Relaxed structures from a DFT study of vanadium (V, which isn't a vacancy) on Ti's site in BaTiO3 (P4mm)

They can include metastable forms and reference structures, such as a clean host or a free molecule. Learned potentials proposed many of the starting structures, and made any amorphous part.

A periodic cell (Ba12O36Ti11V, charge +1), relaxed in r2SCAN with forces of up to 0.29 eV/Å left:
60
Lattice="-3.972 -7.944 -4.1134 3.972 -7.944 4.1134 -7.944 3.972 4.1134" pbc="T T T"
Ti -6.035 -5.963 -2.149
O -1.98 -11.891 -2.017
O -3.955 -9.909 -2.014
O -5.926 -7.933 -2.001
O -1.97 -7.822 -2.019
O -7.91 -5.959 -2.011
O -3.829 -5.95 -2.015
O -1.971 -4.051 -2.017
Ba -3.961 -7.928 -0.031
Ba -7.932 -3.978 -0.028
Ba -3.954 -3.981 -0.028
O -1.962 -13.9 0.121
O -5.956 -9.923 0.087
O -1.987 -9.919 0.105
O -5.94 -5.955 0.105
O -9.928 -5.941 0.121
O -5.969 -1.989 0.124
O -1.981 -1.99 0.104
O -1.98 -5.959 0.16
Ti -5.976 -9.929 1.907
V -9.939 -1.994 1.897
Ti -1.974 -1.997 1.949
Ti -2.014 -9.931 1.954
Ti -9.935 -6.019 1.961
Ti -5.967 -5.962 1.952
Ti -2.008 -5.964 1.971
Ti -5.93 -1.992 1.957
O -5.956 -11.909 2.121
O -1.959 -11.924 2.112
O -7.934 -9.929 2.105
O -3.973 -9.935 2.104
O 0.014 -9.943 2.106
O -1.973 -7.954 2.124
O 1.991 -7.961 2.1
O -5.958 -7.948 2.113
O -3.971 -5.956 2.117
O 0.029 -5.96 2.122
O -7.945 -5.945 2.101
O -5.969 -3.966 2.118
O -1.971 -3.954 2.123
O -8.021 -1.98 2.093
O -3.986 -1.981 2.098
O -5.966 0.001 2.125
Ba -7.961 -7.941 4.092
Ba -3.969 -7.941 4.087
Ba -0.009 -7.948 4.099
Ba 3.948 -7.949 4.091
Ba -7.974 -3.96 4.072
Ba -3.974 -3.974 4.075
Ba -0.01 -3.978 4.093
Ba -7.978 -0.022 4.075
Ba -3.968 -0.002 4.075
O -5.962 -5.968 4.238
O -1.988 -5.958 4.238
O -5.967 -1.988 4.234
O -5.95 -9.926 4.268
Ti -2.047 -5.961 6.077
Ti -5.998 -5.942 6.072
Ti -5.981 -2.012 6.074
O -3.967 -5.964 6.221

A periodic cell (Ba12O36Ti11V, charge -1, atomic moments summing to 1.8 μB), relaxed in r2SCAN with forces of up to 0.23 eV/Å left:
60
Lattice="-3.972 -7.944 -4.1134 3.972 -7.944 4.1134 -7.944 3.972 4.1134" pbc="T T T"
Ti -5.948 -5.956 -2.136
O -1.985 -11.945 -1.996
O -3.982 -9.952 -2.011
O -1.986 -8.037 -2.025
O -5.963 -7.95 -1.996
O -7.946 -5.958 -2.006
O -4.001 -5.957 -1.999
Ba -3.98 -7.957 -0.028
Ba -7.966 -3.969 -0.014
Ba -3.978 -3.964 -0.03
O -1.983 -13.899 0.125
O -5.953 -9.933 0.123
O -1.988 -9.938 0.108
O -9.929 -5.982 0.092
O -5.954 -5.954 0.108
O -1.986 -5.959 0.092
O -5.962 -1.981 0.111
O -1.99 -1.977 0.109
Ti -5.955 -9.934 1.995
Ti -1.981 -9.937 1.958
Ti -5.976 -5.963 1.967
Ti -2.002 -5.969 1.956
Ti -9.942 -5.941 1.959
V -9.933 -1.986 2.011
Ti -5.98 -1.992 1.966
Ti -1.998 -1.989 1.964
O -5.946 -11.92 2.102
O -1.992 -11.904 2.115
O 1.986 -11.823 2.088
O -7.935 -9.929 2.104
O -3.968 -9.928 2.107
O -0.017 -9.908 2.103
O -5.942 -7.934 2.099
O -1.993 -7.939 2.102
O 1.986 -7.91 2.117
O -7.925 -5.977 2.1
O -3.958 -5.956 2.092
O -0.01 -5.958 2.091
O -5.945 -3.973 2.1
O -1.994 -3.974 2.103
O -7.915 -1.985 2.11
O -3.963 -1.986 2.105
O -5.949 0.004 2.102
Ba -7.931 -11.908 4.095
Ba -7.926 -7.951 4.092
Ba -3.992 -7.947 4.096
Ba 0.001 -7.94 4.085
Ba -7.939 -3.983 4.085
Ba -3.974 -3.972 4.098
Ba -0.002 -3.975 4.086
Ba -7.942 0.01 4.088
Ba -3.977 -0.003 4.098
O -5.956 -9.93 4.187
O -1.982 -5.96 4.222
O -5.953 -5.931 4.202
O -5.957 -1.986 4.208
Ti -5.952 -5.979 6.074
Ti -1.984 -5.962 6.082
Ti -5.962 -1.988 6.067
O -3.963 -5.939 6.214

A periodic cell (Ba12O36Ti11V, charge -3), relaxed in r2SCAN with forces of up to 0.15 eV/Å left:
60
Lattice="-3.972 -7.944 -4.1134 3.972 -7.944 4.1134 -7.944 3.972 4.1134" pbc="T T T"
Ti -5.908 -5.959 -2.08
O -1.994 -11.92 -2.042
O -3.975 -9.921 -2.032
O -5.957 -7.931 -2.038
O -1.993 -7.924 -2.049
O -7.972 -5.958 -2.025
O -3.984 -5.954 -2.04
V -1.981 -5.958 -2.05
O -1.988 -3.989 -2.05
O -1.984 -9.923 0.044
Ba -3.984 -7.95 -0.012
O -9.933 -5.956 0.043
Ba -7.951 -3.974 -0.007
Ba -3.97 -3.971 -0.013
O -5.953 -1.982 0.029
O -2 -13.894 0.061
O -1.99 -5.959 0.055
O -5.966 -5.949 0.051
O -1.989 -1.984 0.054
Ti -1.98 -9.926 2.019
Ti -5.95 -5.959 2.03
Ti -1.994 -5.96 1.968
Ti -9.922 -5.937 2.031
Ti -5.997 -1.985 1.992
O -1.988 -11.911 2.081
O -7.967 -9.926 2.081
Ti -5.937 -9.933 2.12
O -3.974 -9.93 2.059
O 0.009 -9.938 2.072
O -5.961 -7.935 2.061
O -1.988 -7.946 2.072
O 1.983 -7.936 2.072
O -3.972 -5.955 2.075
O 0.001 -5.959 2.087
O -7.957 -5.948 2.08
O -5.96 -3.964 2.07
O -1.983 -3.974 2.068
O -7.938 -1.989 2.058
O -3.964 -1.984 2.074
Ti -1.996 -1.989 2.055
O -5.966 -0.009 2.071
Ba -7.938 -11.911 4.113
O -5.956 -9.928 4.062
Ba -7.936 -7.953 4.109
Ba -3.978 -7.942 4.111
Ba 0.01 -7.936 4.101
O -5.955 -5.954 4.148
Ba -7.941 -3.967 4.098
Ba -3.965 -3.962 4.112
Ba -0.002 -3.969 4.1
O -1.996 -1.981 4.106
Ba -7.942 0.007 4.101
Ba -3.968 -0.003 4.107
O -1.996 -5.961 4.191
O -5.964 -1.984 4.179
Ti -5.956 -5.976 6.145
Ti -1.965 -5.956 6.123
Ti -5.952 -1.983 6.115
O -3.977 -5.966 6.205
O -1.996 -3.972 6.175

A periodic cell (Ba12O36Ti11V, charge -3, atomic moments summing to 1.8 μB), relaxed in r2SCAN with forces of up to 0.14 eV/Å left:
60
Lattice="-3.972 -7.944 -4.1134 3.972 -7.944 4.1134 -7.944 3.972 4.1134" pbc="T T T"
Ba -3.97 -7.94 -4.106
Ti -5.912 -5.958 -2.074
O -1.992 -11.932 -2.026
O -3.981 -9.942 -2.024
O -1.988 -8.005 -2.037
O -5.974 -7.946 -2.032
O -7.97 -5.95 -2.014
O -4.036 -5.956 -2.026
V -1.986 -5.959 -2.039
Ba -3.969 -11.915 0
Ba 0.005 -11.926 0.006
O -5.957 -9.929 0.021
Ba -3.975 -7.955 -0.001
Ba -7.957 -3.972 0.01
Ba -3.963 -3.968 0
O -5.948 -1.986 0.034
O -1.996 -13.9 0.053
O -1.977 -9.934 0.054
O -9.932 -5.968 0.064
O -5.963 -5.952 0.056
O -1.988 -5.96 0.096
O -1.985 -1.981 0.058
Ti -1.974 -9.934 2.038
Ti -5.958 -5.957 2.028
Ti -1.985 -5.961 2
Ti -9.932 -5.928 2.031
Ti -5.999 -1.989 2.011
O -5.957 -11.916 2.069
O -2.003 -11.906 2.083
O 1.987 -11.854 2.077
O -7.959 -9.929 2.078
Ti -5.945 -9.933 2.107
O -3.969 -9.925 2.071
O -0.012 -9.919 2.085
O -5.953 -7.941 2.066
O -1.999 -7.942 2.081
O 1.98 -7.928 2.088
O -7.933 -5.972 2.095
O -3.976 -5.964 2.098
O -0.01 -5.961 2.097
O -5.946 -3.977 2.071
O -1.996 -3.979 2.08
O -7.878 -1.989 2.078
O -3.962 -1.992 2.088
Ti -2 -1.986 2.067
O -5.95 0.005 2.075
O -5.959 -9.93 4.051
Ba -3.982 -7.947 4.125
Ba 0.014 -7.941 4.117
Ba -7.941 -3.973 4.112
Ba -3.967 -3.964 4.122
Ba -7.943 0.006 4.113
Ba -3.97 -0.008 4.119
O -1.99 -5.964 4.186
O -5.96 -5.946 4.166
O -5.963 -1.987 4.188
Ti -1.961 -5.962 6.123
Ti -5.949 -1.985 6.138
Ti -5.943 -5.986 6.153
O -3.97 -5.944 6.209

A periodic cell (Ba12O36Ti11V, charge -2, atomic moments summing to 2.7 μB), relaxed in r2SCAN with forces of up to 0.12 eV/Å left:
60
Lattice="-3.972 -7.944 -4.1134 3.972 -7.944 4.1134 -7.944 3.972 4.1134" pbc="T T T"
Ti -5.917 -5.956 -2.132
O -1.989 -11.94 -2.006
O -3.977 -9.945 -2.009
O -1.989 -8.012 -2.029
O -5.969 -7.944 -2.002
O -7.971 -5.951 -1.999
O -4.043 -5.954 -2.019
V -1.988 -5.96 -2.044
Ba -3.99 -7.964 -0.016
Ba -7.966 -3.962 -0.009
Ba -3.971 -3.964 -0.017
O -2.005 -13.897 0.103
O -5.955 -9.929 0.093
O -1.975 -9.935 0.097
O -9.933 -5.976 0.091
O -1.992 -5.963 0.095
O -5.965 -5.944 0.102
O -5.942 -1.984 0.077
O -1.983 -1.98 0.113
Ti -1.982 -9.934 1.976
Ti -5.965 -5.961 1.98
Ti -1.993 -5.965 1.957
Ti -9.94 -5.926 1.98
Ti -6.002 -1.988 1.965
Ti -2.007 -1.986 2.006
O -5.955 -11.928 2.087
O -1.999 -11.9 2.112
O 1.987 -11.847 2.086
O -7.961 -9.927 2.087
Ti -5.953 -9.937 2.083
O -3.954 -9.923 2.081
O -0.007 -9.916 2.096
O -5.948 -7.922 2.087
O -1.993 -7.942 2.101
O 1.985 -7.92 2.108
O -7.928 -5.97 2.104
O -3.968 -5.963 2.098
O -0.014 -5.963 2.093
O -5.939 -3.973 2.1
O -1.99 -3.982 2.101
O -7.877 -1.99 2.079
O -3.95 -1.992 2.102
O -5.945 -0.001 2.101
Ba -7.937 -11.903 4.103
O -5.958 -9.929 4.05
Ba -7.932 -7.962 4.1
Ba -3.988 -7.956 4.107
Ba 0.01 -7.941 4.096
Ba -7.939 -3.978 4.093
Ba -3.958 -3.962 4.104
Ba -0.009 -3.967 4.095
Ba -7.944 0.009 4.096
Ba -3.965 -0.012 4.101
O -1.989 -5.971 4.216
O -5.955 -5.939 4.198
O -5.965 -1.987 4.207
Ti -5.945 -5.989 6.094
Ti -1.964 -5.963 6.088
Ti -5.955 -1.984 6.081
O -3.965 -5.946 6.222

A periodic cell (Ba12O36Ti11V, atomic moments summing to 0.9 μB), relaxed in r2SCAN with forces of up to 0.17 eV/Å left:
60
Lattice="-3.972 -7.944 -4.1134 3.972 -7.944 4.1134 -7.944 3.972 4.1134" pbc="T T T"
Ti -5.968 -5.966 -2.155
O -1.975 -11.906 -2.008
O -3.974 -9.939 -2.016
O -5.958 -7.952 -2.006
O -1.983 -7.943 -1.995
O -7.92 -5.952 -2.006
O -3.962 -5.959 -1.993
O -1.983 -3.959 -1.994
Ba -3.965 -7.935 -0.038
Ba -7.948 -3.968 -0.025
Ba -3.977 -3.977 -0.028
O -1.976 -13.899 0.111
O -5.955 -9.93 0.085
O -1.986 -9.931 0.111
O -5.959 -5.964 0.113
O -1.98 -5.957 0.09
O -9.925 -5.947 0.115
O -5.962 -1.983 0.114
O -1.982 -1.981 0.096
Ti -5.976 -9.932 1.905
Ti -2.011 -5.966 1.945
Ti -2.003 -1.992 1.946
Ti -2.011 -9.941 1.958
Ti -9.948 -5.955 1.961
Ti -5.98 -5.962 1.958
V -9.942 -1.996 1.956
Ti -5.983 -1.992 1.96
O -5.946 -11.894 2.119
O -1.982 -11.904 2.114
O -7.916 -9.926 2.106
O -3.973 -9.924 2.107
O 0.004 -9.918 2.103
O -5.95 -7.954 2.119
O -1.977 -7.937 2.11
O 1.998 -7.93 2.107
O -7.928 -5.965 2.104
O -3.956 -5.964 2.1
O 0.016 -5.957 2.097
O -5.949 -3.98 2.111
O -1.98 -3.978 2.102
O -7.929 -1.986 2.115
O -3.967 -1.99 2.099
O -5.946 0.015 2.112
Ba -7.957 -7.955 4.097
Ba -3.971 -7.946 4.089
Ba -0.008 -7.941 4.093
Ba -7.959 -3.97 4.082
Ba -3.982 -3.981 4.077
Ba 0.003 -3.984 4.084
Ba -7.955 -0.009 4.083
Ba -3.984 0.002 4.075
O -5.955 -5.963 4.231
O -1.982 -5.949 4.226
O -5.948 -1.985 4.22
O -5.946 -9.922 4.326
Ti -5.985 -5.988 6.082
Ti -2.01 -5.963 6.071
Ti -5.979 -2.002 6.069
O -3.949 -5.946 6.218
Ba -3.979 -3.962 8.212

A periodic cell (Ba12O36Ti11V, charge +1), relaxed in r2SCAN with forces of up to 0.16 eV/Å left:
60
Lattice="-3.972 -7.944 -4.1134 3.972 -7.944 4.1134 -7.944 3.972 4.1134" pbc="T T T"
Ti -6.09 -5.947 -2.148
O -1.99 -11.898 -2.014
O -3.939 -9.904 -2.011
O -5.942 -7.937 -2.01
O -1.968 -7.811 -2.002
O -7.94 -5.956 -2.017
O -3.856 -5.957 -2.017
O -1.975 -4.099 -2.003
Ba -0.048 -11.899 -0.027
Ba -3.996 -7.937 -0.024
Ba -0.056 -7.93 -0.034
Ba -7.976 -3.972 -0.029
Ba -4.002 -3.972 -0.016
Ba -0.056 -3.991 -0.033
O -1.986 -13.903 0.118
O -5.977 -9.926 0.082
O -2.003 -9.926 0.106
O -5.967 -5.961 0.096
O -2.001 -5.961 0.133
O -9.942 -5.938 0.124
O -5.981 -1.99 0.11
O -1.996 -1.994 0.094
Ti -6.022 -9.948 1.9
Ti -6.017 -5.973 1.95
V -10.028 -1.99 1.916
Ti -2.061 -1.976 1.946
Ti -2.057 -9.914 1.959
Ti -9.991 -6.011 1.967
Ti -2.056 -5.944 1.961
Ti -6.043 -2.003 1.952
O -5.976 -11.893 2.114
O -1.975 -11.94 2.11
O 0.015 -9.965 2.107
O -7.938 -9.927 2.111
O -3.979 -9.934 2.102
O -1.984 -7.968 2.114
O 1.977 -7.971 2.1
O -5.972 -7.938 2.11
O -3.965 -5.962 2.108
O 0.025 -5.963 2.118
O -7.94 -5.941 2.1
O -5.962 -3.962 2.11
O -1.975 -3.972 2.11
O -7.945 -1.983 2.095
O -3.955 -1.979 2.09
O -5.968 0.02 2.118
Ba 3.925 -7.958 4.086
Ba -4.002 -7.945 4.082
Ba -0.056 -7.949 4.09
Ba -4.008 -3.972 4.065
Ba -0.044 -3.973 4.088
Ba -4.008 -0.01 4.071
O -5.977 -5.976 4.24
O -2.015 -5.955 4.231
O -5.975 -1.988 4.236
O -5.975 -9.927 4.29
Ti -2.083 -5.98 6.073
Ti -6.033 -5.919 6.081
Ti -6.025 -1.992 6.074
O -3.982 -5.97 6.221

A periodic cell (Ba26O78Ti25V, charge +1), relaxed in r2SCAN:
130
Lattice="11.9159 3.972 0 0 11.9159 -4.1134 3.972 0 12.3402" pbc="T T T"
Ti 1.986 9.891 -2.144
Ti 5.957 9.937 -2.149
Ti 9.925 9.934 -2.149
Ti 9.936 13.91 -2.146
O 1.983 7.987 -1.999
O 5.95 7.964 -1.995
O 3.96 9.961 -1.994
O 7.941 9.951 -1.996
O 11.921 9.951 -1.997
O 5.944 11.941 -1.993
O 9.93 11.941 -1.994
O 1.997 12.041 -2.004
O 7.925 13.924 -2.002
O 11.922 13.938 -1.995
Ba 3.975 3.99 -0.018
Ba 7.934 3.983 -0.025
Ba 3.97 7.957 -0.023
Ba 7.934 7.957 -0.023
Ba 11.901 7.963 -0.016
Ba 3.959 11.943 -0.035
Ba 7.939 11.924 -0.019
Ba 11.903 11.927 -0.021
O 5.94 2 0.133
O 1.984 5.956 0.133
O 5.952 5.969 0.132
O 9.947 5.969 0.138
O 5.952 9.94 0.125
O 9.929 9.937 0.126
O 1.982 9.954 0.115
O 9.927 13.915 0.116
O 1.99 1.998 0.162
V 1.976 1.997 1.901
Ti 5.98 1.996 1.969
Ti 1.962 6.025 1.971
Ti 5.914 5.972 1.969
Ti 9.864 5.968 1.976
Ti 5.939 9.945 1.962
Ti 9.912 9.942 1.966
Ti 1.974 9.981 1.958
Ti 9.92 13.921 1.954
O 3.892 2.001 2.106
O 1.997 3.875 2.109
O 5.948 3.983 2.123
O 9.945 3.994 2.124
O 3.97 5.953 2.119
O 7.97 5.966 2.11
O 12.043 5.97 2.106
O 1.985 7.926 2.108
O 5.955 7.945 2.121
O 9.95 7.94 2.122
O 3.965 9.93 2.114
O 7.946 9.929 2.116
O 11.929 9.919 2.118
O 5.955 11.921 2.116
O 9.935 11.918 2.114
O 11.921 13.905 2.11
Ba 3.954 3.967 4.085
Ba 7.937 3.983 4.099
Ba 11.922 4 4.082
Ba 11.926 7.943 4.084
Ba 3.967 7.96 4.101
Ba 7.937 7.958 4.098
Ba 3.965 11.921 4.096
Ba 7.946 11.922 4.086
Ba 11.908 11.934 4.096
O 5.943 1.997 4.227
O 5.955 5.97 4.231
O 9.945 5.971 4.222
O 5.954 9.944 4.241
O 9.93 9.94 4.234
O 13.9 9.929 4.223
O 9.923 13.915 4.235
O 13.897 13.911 4.237
O 1.986 1.996 4.286
Ti 5.943 1.995 6.071
Ti 5.947 5.963 6.069
Ti 9.933 5.973 6.069
Ti 13.897 5.981 6.094
Ti 5.953 9.934 6.079
Ti 9.929 9.936 6.072
Ti 13.892 9.938 6.069
Ti 9.922 13.908 6.071
Ti 13.896 13.914 6.076
O 3.977 1.993 6.244
O 7.946 1.994 6.22
O 5.956 3.983 6.227
O 9.932 3.982 6.225
O 13.9 3.967 6.242
O 3.971 5.971 6.226
O 7.947 5.97 6.221
O 11.912 5.967 6.243
O 5.955 7.959 6.234
O 9.931 7.956 6.228
O 13.9 7.964 6.244
O 3.97 9.945 6.231
O 7.942 9.943 6.226
O 11.917 9.943 6.225
O 5.957 11.942 6.234
O 9.927 11.931 6.229
O 13.898 11.929 6.227
O 11.911 13.918 6.233
Ba 3.963 3.988 8.204
Ba 7.948 3.986 8.195
Ba 11.907 3.982 8.211
Ba 3.964 7.953 8.202
Ba 7.943 7.955 8.2
Ba 11.91 7.958 8.21
Ba 7.951 11.915 8.209
Ba 11.913 11.926 8.205
O 5.959 1.998 8.328
O 5.957 5.97 8.356
O 9.925 5.973 8.353
O 13.901 5.969 8.365
O 9.926 9.944 8.354
O 13.899 9.946 8.354
O 5.955 9.961 8.362
O 13.898 13.919 8.359
Ti 5.956 1.983 10.143
Ti 5.954 5.935 10.188
Ti 9.923 5.965 10.189
Ti 13.896 5.965 10.199
O 3.984 2.003 10.349
O 7.931 2.003 10.345
O 5.957 3.986 10.345
O 9.924 3.99 10.343
O 13.899 3.987 10.348
O 7.937 5.979 10.343
O 11.915 5.975 10.35
O 13.901 7.963 10.348
Ba 15.876 3.974 12.322

A periodic cell (Ba26O78Ti25V, charge -1, atomic moments summing to 1.8 μB), relaxed in r2SCAN with forces of up to 0.13 eV/Å left:
130
Lattice="11.9159 3.972 0 0 11.9159 -4.1134 3.972 0 12.3402" pbc="T T T"
Ti 5.949 9.929 -2.157
Ti 9.925 9.926 -2.154
Ti 1.982 9.961 -2.166
Ti 9.925 13.905 -2.157
O 1.988 7.918 -2.013
O 5.97 7.934 -2.002
O 3.991 9.906 -2.009
O 7.95 9.919 -2.003
O 11.911 9.922 -2.006
O 1.987 11.841 -2.038
O 5.965 11.905 -2.003
O 9.92 11.906 -2.005
O 7.947 13.897 -2.001
O 11.904 13.879 -2.009
Ba 3.953 3.961 -0.016
Ba 7.942 3.972 -0.016
Ba 3.971 7.939 -0.029
Ba 7.947 7.942 -0.021
Ba 11.937 7.931 -0.017
Ba 3.965 11.911 -0.037
Ba 7.942 11.914 -0.027
Ba 11.918 11.913 -0.032
O 1.988 1.986 0.079
O 5.956 1.985 0.116
O 1.986 5.982 0.093
O 5.962 5.96 0.112
O 9.932 5.959 0.116
O 1.988 9.925 0.112
O 5.959 9.932 0.118
O 9.927 9.932 0.113
O 9.929 13.904 0.117
Ti 1.986 5.925 1.949
V 1.986 1.986 1.997
Ti 5.931 1.983 1.96
Ti 5.957 5.957 1.956
Ti 9.953 5.957 1.96
Ti 1.985 9.914 1.956
Ti 5.956 9.927 1.963
Ti 9.936 9.928 1.955
Ti 9.928 13.899 1.957
O 3.988 1.985 2.115
O 1.987 4.048 2.081
O 5.964 3.98 2.111
O 9.923 3.966 2.111
O 3.987 5.984 2.108
O 7.944 5.965 2.113
O 11.903 5.959 2.114
O 1.988 7.978 2.114
O 5.966 7.956 2.112
O 9.926 7.958 2.113
O 3.977 9.942 2.113
O 7.942 9.943 2.115
O 11.903 9.958 2.108
O 5.957 11.924 2.114
O 9.922 11.929 2.114
O 11.913 13.914 2.11
Ba 3.968 3.974 4.075
Ba 7.94 3.972 4.083
Ba 11.922 3.966 4.074
Ba 3.97 7.947 4.086
Ba 7.942 7.944 4.088
Ba 11.921 7.944 4.075
Ba 3.978 11.921 4.095
Ba 7.932 11.92 4.098
Ba 11.918 11.92 4.084
O 1.987 1.986 4.196
O 5.955 1.985 4.233
O 5.955 5.956 4.233
O 9.932 5.957 4.228
O 5.957 9.924 4.233
O 9.933 9.931 4.236
O 13.901 9.939 4.231
O 9.93 13.903 4.233
O 13.901 13.91 4.239
Ti 5.953 1.983 6.078
Ti 5.951 5.959 6.077
Ti 9.925 5.955 6.07
Ti 13.899 5.952 6.055
Ti 5.952 9.93 6.088
Ti 9.925 9.93 6.078
Ti 13.897 9.928 6.072
Ti 9.925 13.9 6.078
Ti 13.9 13.905 6.083
O 3.967 1.99 6.215
O 7.943 1.994 6.226
O 5.954 3.971 6.224
O 9.93 3.977 6.225
O 13.904 3.984 6.215
O 3.971 5.955 6.226
O 7.948 5.956 6.224
O 11.923 5.958 6.212
O 5.958 7.936 6.219
O 9.935 7.941 6.224
O 13.902 7.943 6.213
O 3.972 9.928 6.227
O 7.95 9.926 6.226
O 11.919 9.929 6.224
O 5.959 11.902 6.217
O 9.933 11.916 6.228
O 13.901 11.917 6.228
O 11.919 13.902 6.228
Ba 3.98 3.966 8.211
Ba 7.93 3.968 8.213
Ba 11.919 3.971 8.198
Ba 3.97 7.944 8.209
Ba 7.942 7.942 8.206
Ba 11.915 7.94 8.199
Ba 7.923 11.927 8.213
Ba 11.911 11.917 8.206
O 5.957 5.957 8.334
O 9.937 5.953 8.342
O 13.901 5.958 8.346
O 5.959 9.904 8.314
O 9.936 9.926 8.339
O 13.898 9.922 8.34
O 13.897 13.902 8.339
O 5.954 1.985 8.365
Ti 5.954 1.989 10.242
Ti 5.952 5.97 10.191
Ti 9.924 5.955 10.19
Ti 13.9 5.957 10.194
O 3.968 1.983 10.343
O 7.954 1.983 10.34
O 5.96 3.977 10.33
O 9.935 3.969 10.342
O 13.903 3.973 10.345
O 7.954 5.951 10.334
O 11.921 5.952 10.34
O 13.901 7.939 10.341
Ba 3.99 0.012 12.329

A periodic cell (Ba26O78Ti25V, charge -2, atomic moments summing to 2.7 μB), relaxed in r2SCAN with forces of up to 0.13 eV/Å left:
130
Lattice="11.9159 3.972 0 0 11.9159 -4.1134 3.972 0 12.3402" pbc="T T T"
Ti 9.925 9.935 -2.152
Ti 5.948 9.938 -2.147
Ti 1.974 9.975 -2.146
Ti 9.908 13.913 -2.149
O 1.99 7.916 -2.007
O 5.966 7.932 -1.997
O 3.991 9.915 -2.002
O 7.954 9.916 -1.997
O 11.914 9.916 -2.001
O 1.989 11.856 -2.031
O 5.973 11.899 -1.998
O 9.932 11.9 -2
O 7.973 13.894 -1.995
O 11.915 13.888 -2.001
O 1.987 1.983 -0.073
Ba 3.954 3.953 -0.009
Ba 7.943 3.973 -0.015
Ba 3.97 7.937 -0.019
Ba 7.949 7.938 -0.017
Ba 11.939 7.925 -0.01
Ba 3.977 11.919 -0.019
Ba 7.94 11.921 -0.016
Ba 11.925 11.912 -0.024
O 5.977 1.984 0.106
O 1.987 5.97 0.101
O 5.953 5.956 0.114
O 9.914 5.959 0.102
O 1.993 9.931 0.108
O 5.961 9.93 0.12
O 9.933 9.932 0.12
O 9.94 13.905 0.122
Ti 5.915 1.986 1.976
Ti 2.004 5.905 1.968
Ti 5.981 5.948 1.964
Ti 9.974 5.955 1.968
Ti 1.993 9.903 1.963
Ti 5.965 9.921 1.973
Ti 9.944 9.92 1.963
Ti 9.932 13.891 1.971
V 1.987 1.983 2.059
O 4.034 1.981 2.089
O 1.987 4.03 2.088
O 5.966 3.98 2.113
O 9.923 3.966 2.112
O 3.977 5.974 2.115
O 7.918 5.969 2.117
O 11.855 5.961 2.088
O 1.989 7.985 2.113
O 5.958 7.962 2.113
O 9.919 7.965 2.115
O 7.941 9.948 2.118
O 11.904 9.948 2.113
O 3.977 9.951 2.112
O 5.959 11.922 2.113
O 9.929 11.934 2.118
O 11.921 13.92 2.11
Ba 3.981 3.965 4.091
Ba 7.936 3.966 4.096
Ba 11.92 3.968 4.085
Ba 3.974 7.947 4.09
Ba 7.941 7.948 4.093
Ba 11.918 7.941 4.084
Ba 3.987 11.934 4.102
Ba 7.925 11.934 4.106
Ba 11.918 11.918 4.089
O 1.984 1.987 4.206
O 5.966 1.986 4.249
O 5.953 5.959 4.234
O 9.922 5.96 4.227
O 5.959 9.922 4.233
O 9.934 9.931 4.234
O 13.902 9.936 4.225
O 9.947 13.904 4.233
O 13.908 13.909 4.233
Ti 5.956 1.981 6.13
Ti 13.902 5.943 6.072
Ti 5.954 5.965 6.087
Ti 9.926 5.951 6.079
Ti 5.948 9.945 6.097
Ti 9.923 9.935 6.078
Ti 13.901 9.921 6.075
Ti 9.918 13.908 6.091
Ti 13.896 13.91 6.081
O 3.968 1.995 6.213
O 7.959 1.997 6.226
O 5.957 3.98 6.224
O 9.931 3.984 6.227
O 13.903 3.99 6.217
O 3.968 5.956 6.226
O 7.943 5.961 6.225
O 11.91 5.965 6.209
O 5.958 7.933 6.223
O 9.933 7.945 6.226
O 13.902 7.951 6.214
O 3.977 9.927 6.23
O 7.954 9.928 6.229
O 11.921 9.928 6.224
O 5.96 11.889 6.205
O 9.939 11.911 6.23
O 13.907 11.916 6.226
O 11.935 13.9 6.222
Ba 3.989 3.958 8.217
Ba 7.923 3.961 8.22
Ba 11.919 3.976 8.202
Ba 7.937 7.947 8.209
Ba 11.918 7.942 8.203
Ba 3.974 7.95 8.212
Ba 7.923 11.937 8.218
Ba 11.914 11.923 8.207
O 5.959 1.986 8.318
O 5.955 5.963 8.334
O 9.929 5.958 8.34
O 13.89 5.961 8.338
O 5.961 9.915 8.321
O 9.935 9.929 8.345
O 13.901 9.927 8.341
O 13.908 13.904 8.341
Ti 5.951 5.982 10.199
Ti 9.925 5.962 10.191
Ti 13.903 5.964 10.202
O 3.948 1.982 10.316
Ti 5.952 2.003 10.317
O 7.976 1.981 10.317
O 5.961 3.981 10.318
O 9.938 3.967 10.344
O 13.904 3.971 10.345
O 7.952 5.948 10.338
O 11.909 5.951 10.334
O 13.901 7.938 10.344
Ba 3.991 0.021 12.334
